[r²SCAN] PdCoO2 delafossite, +1.5% uniaxial strain along [0001]: electronic density of states near the Fermi level (within about 0.2 eV) = 0.131 states/eV per atom, Drude plasma energy ħω_p averaged over directions = 3.662 eV, unscreened plasma energy in the basal plane = 4.480 eV, product of resistivity and electron mean free path, averaged over directions = 23.35 10⁻¹⁶ Ω m², ρ_0λ within the basal plane = 15.59 10⁻¹⁶ Ω m², energy difference ΔE with respect to the unstrained lattice = 3.580 meV/atom; vs lab value: unstrained PdCoO2 (R-3m): plasma energy = 4.09 eV (single crystal, in the basal plane, Drude fit to the optical conductivity), plasma energy = 4.13 eV (in the basal plane, Drude-Lorentz fit to infrared conductivity)
[r²SCAN] rhombohedral ZnIn2TiO6 (No. 146): ε(0) = 20.3
[GGA-PBEsol] tetragonal WO3 (No. 113), -2.25% biaxial strain in the (100) plane, other dimensions held: energy difference ΔE with respect to the unstrained lattice = 11.28 meV/atom, average of the two in-plane principal stresses (tension taken as positive) = -0.575 GPa
[PET-MAD-S 1.6 (machine-learned potential)] Li5HF4 (R-3m), +1% biaxial strain in the (0001) plane: atomic volume = 8.1 A^3/atom
[WC] Y2HfN (Immm) (remark: doubtful: it includes the strain energy of another functional's geometry): formation energy = -1.01 eV/atom
[r²SCAN] trigonal BaPtWO6 (No. 149): hole effective mass (harmonic mean over directions) = 1.406 m0
[PET-OMAD-S (machine-learned potential)] orthorhombic BaAl2Te4 (No. 66): G_H = 14.12 GPa, Young's modulus (Voigt–Reuss–Hill average) = 34.88 GPa, ν_H = 0.235, polycrystalline longitudinal sound velocity = 2.898 km/s, polycrystalline transverse sound velocity = 1.705 km/s, Debye temperature Θ_D from the average sound velocity = 173.2 K
[AM05+SOC] L12 Ni3Pd: electronic density of states near the Fermi level (within about 0.2 eV) = 1.733 states/eV per atom, largest atomic spin magnetic moment = 0.712 Bohr magnetons, max. abs. orbital moment on a single atom = 0.060 Bohr magnetons
[EAM (force field)] rhombohedral Ta2Co3Cu (No. 166): atomic volume = 13.1 A^3/atom
[vdW-DF2] 1T-PdSe2 (remark: without LO-TO splitting): maximum zone-center phonon frequency (no LO-TO splitting) = 200 1/cm; vs lab value: PdSe2 (orthorhombic puckered pentagonal layered, Pbca): highest zone-centre phonon = 271.5 cm⁻¹ (300 K, Raman)
[r²SCAN] trigonal V2Fe (No. 164): a = 4.073 Å, cell length c = 4.976 Å, ρ = 7.327 g/cm³, ⟨d_NN⟩ = 2.467 Å, shortest bond length from Fe to its first coordination sphere = 2.458 Å, maximum distance from Fe to its first-shell neighbors = 2.518 Å
[PET-OMat-S (machine-learned potential)] monoclinic La4Rh4AgAu (No. 12): incompressibility = 73 GPa
[MS2] monoclinic Mg2V2O7 (No. 12): calculated minimum direct energy gap = 2.738 eV
[r²SCAN+SOC] orthorhombic In4PBiSb2 (No. 38): atomic volume = 33.5 A^3/atom
[PET-OMat-S (machine-learned potential)] CGe5Si2 (Pmm2) (remark: without LO-TO splitting): maximum zone-center phonon frequency (no LO-TO splitting) = 563 1/cm
[GGA-PBEsol] tetragonal MoPtNi2 (No. 119) (remark: without LO-TO splitting): maximum zone-center phonon frequency (no LO-TO splitting) = 251 1/cm